In3Al5N8 (P3m1), +1.5% uniaxial strain along [0001]
functional: GGA-PBEsol
volume: 12.4 Å³ per atom

ordered ZrSe0.5Te1.5 (P3m1, trigonal)
functional: optB88-vdW
volume: 30.7 Å³ per atom

ordered MoS1.25Se0.75 (Cm, monoclinic)
functional: vdW-DF2
volume: 21.6 Å³ per atom

intermetallic ZrCo2 (Fd-3m, cubic), +0.5% equibiaxial strain in (001)
functional: r²SCAN
volume: 13.4 Å³ per atom
experiment: unstrained ZrCo2 (Fd-3m): volume = 13.89 Å³/atom (diffraction)